Poisson's ratio: theory against experiment

zircon (ZrSiO4). Calculations give 0.304 with DFT-LDA, 0.297 with PBE0, 0.296 with hybrid DFT (HSE06), 0.299 with r²SCAN+rVV10, 0.295 with DFT (PBE), 0.301 with DFT (PBEsol), 0.297 with rev-vdW-DF2 and 0.296 with DFT (r2SCAN). Measurements give 0.25 (zircon, 298 K).

C15 HfV2. Calculations give 0.381 with r²SCAN+rVV10, 0.365 with DFT (r2SCAN), 0.486 with PBE+D3, 0.293 with HSEsol, 0.489 with vdW-DF-cx, 0.261 with PBE0, 0.488 with vdW-DF3-opt2 and 0.49 with DFT (PBEsol). Experiment gives 0.37 (300 K, ultrasonic).

hexagonal NbSi2. Calculations give 0.185 with DFT (PBEsol), 0.176 with DFT (r2SCAN), 0.204 with PET-OMAD-S (machine-learned potential) and 0.21 with PET-OMat-S (machine-learned potential). Measurements give 0.18 (single crystal, isotropic average of resonant ultrasound elastic constants) and 0.183 (single crystal, resonant ultrasound spectroscopy).

Be4B (P4/nmm). Calculations give 0.104 with rev-vdW-DF2, 0.088 with hybrid DFT (HSE06), 0.102 with DFT (PBE), 0.101 with DFT-LDA, 0.087 with r²SCAN+rVV10, 0.1 with DFT (PBEsol), 0.097 with PBE0 and 0.088 with DFT (r2SCAN). In the lab it is 0.094 (ceramic, 1.5% voids).